First-principles data

We ran PBEsol on Ga substituting for Pt in PtCu3 (space group P63/mmc) (25% Ga) and found that its DOS within ~0.4 eV of E$_F$ is 0.358 states/eV per atom. When neutral V$_{Zn}$ (site 2 of 3) in Mg$_4$CdZn$_3$O$_8$ (space group P1) (simulation box of 32 atoms) is calculated with PBEsol, the M$_{tot}$ per cell is 2 μB and the largest atomic spin magnetic moment is 0.327 μB. We ran r2SCAN on Hf substituting for Y in Y2AsSb (space group R-3m) (1 in 14) and found that its DOS within ~0.4 eV of E$_F$ is 0.153 states/eV per atom. When the (100) face of IrNi (space group I4$_1$/amd) (7.3 Å thick film) is calculated with PBEsol, the DOS within ~0.2 eV of E$_F$ is 1.505 states/eV per atom. In the lab, Ti2Cd (I4/mmm) shows a volume of 18.36 Å³/atom (diffraction). We ran PET-MAD-S 1.6 (machine-learned potential) on Ti$_2$Cd (space group C2/m) and found that its mean atomic volume is 18.2 Å³/atom. We ran SevenNet-0 (machine-learned potential) on neutral Ir$_{Hf}$ (14-fold site) in Hf$_6$IrSb$_2$ (space group P31m) (27-atom supercell, referenced to the pure elements) and found that its formation enthalpy is -0.06 eV. We ran rev-vdW-DF2 on SiSbTe3 (space group R-3, rhombohedral) and found that its median photon energy hν for optical transitions is 2.226 eV and its hole effective mass (harmonic mean over directions) is 0.337 m_0. When the (001) face of BaCuSn$_2$ (space group Cmcm) (4.6 Å thick film) is calculated with PBEsol, the E$_{vac}$ − E$_F$ is 3.37 eV.